DFT results

With PET-OMat-S (machine-learned potential), we obtain for HfO8Sn3 (space group Immm, no. 71) a directionally averaged lattice thermal conductivity κL at room temperature of 21.36 W/(m K) and an isotropic average of the lattice thermal conductivity tensor at room temperature in the absence of isotopic disorder of 21.98 W/(m K).

With r2SCAN meta-GGA, we obtain for CaFHO (space group R3m, no. 160) (+1.6% biaxial strain in the (0001) plane, other dimensions held) a lowest ω_opt(Γ) (< 0 if imaginary) of 233.7 cm-1, an average ε∞ of 2.151, a mean long-wavelength refractive index of 1.466 and a double refraction (ne − no) of -0.059.

With DFT-LDA, we obtain for Ca3GaO (space group Pm-3m) (+0.8% biaxial strain in the (001) plane) a density of states N(E) averaged over approximately EF ± 0.2 eV of 0.775 states/eV per atom.

Calculations on AlEr2Ni2 (space group Immm, no. 71) with HSE06 hybrid DFT yield a density of states N(E) averaged over approximately EF ± 0.2 eV of 0.462 states/eV per atom, a spin polarization ratio near the Fermi energy of -0.18 % and a maximum atom-resolved spin moment of 3.027 Bohr magnetons.

When unstrained BaO2 (I4/mmm) is measured, the highest zone-centre phonon is 843 cm⁻¹ (powder, Raman). Calculations on tetragonal BaO2 (-2% uniaxial strain along [100]) with r2SCAN meta-GGA (remark: without LO-TO splitting) yield a highest optical phonon frequency at Γ of 910 cm-1.

Calculations on AlGa3N3P (space group Pm, no. 6) with BLYP (remark: doubtful: the gap is so narrow that the bands may be crossed or inverted) yield a calculated band gap of 0.0 eV.

Calculations on Ag2HfHgSTe3 (space group Cm, no. 8) with r2SCANh yield a calculated band gap of 1.0 eV.

Calculations on CaS (space group P63/mmc, no. 194) (-1% uniaxial strain along [11-20]) with PBEsol on HSE06 bands+SOC yield an isotropically averaged electron mobility μe at room temperature of 52.55 cm²/Vs, an electron mobility parallel to the applied stress at room temperature of 50.69 cm²/Vs and an electron mobility μe at room temperature averaged over directions normal to the stress axis of 53.48 cm²/Vs.

Calculations on NbTaVW (space group F-43m, no. 216) with r2SCAN+D3(BJ) yield a density of states N(E) averaged over approximately EF ± 0.2 eV of 1.133 states/eV per atom, a ⟨vF⟩ of 5.288 10⁵ m/s, an unscreened plasma energy averaged over polarisation directions of 7.910 eV and a bulk resistivity × MFP, directional mean of 4.871 10⁻¹⁶ Ω m².

With M05-2X, we obtain for Ga2N4SiSr (space group I-42m, no. 121) (on the lattice of CaGa2SiN4) a calculated band gap of 6.0 eV.

Calculations on Au4Ti (space group I4/m, no. 87) (-1.5% uniaxial strain along [100]) with r2SCAN-L yield a density of states N(E) averaged over approximately EF ± 0.2 eV of 0.713 states/eV per atom, an elastic strain energy of 0.898 meV/atom and a longitudinal stress in uniaxial tension (+) or compression (−) of -1.100 GPa.

Calculations on In5N4P (space group R3m) (-0.75% uniaxial strain along [0001]) with optB88-vdW yield a density of states N(E) averaged over approximately EF ± 0.2 eV of 0.067 states/eV per atom.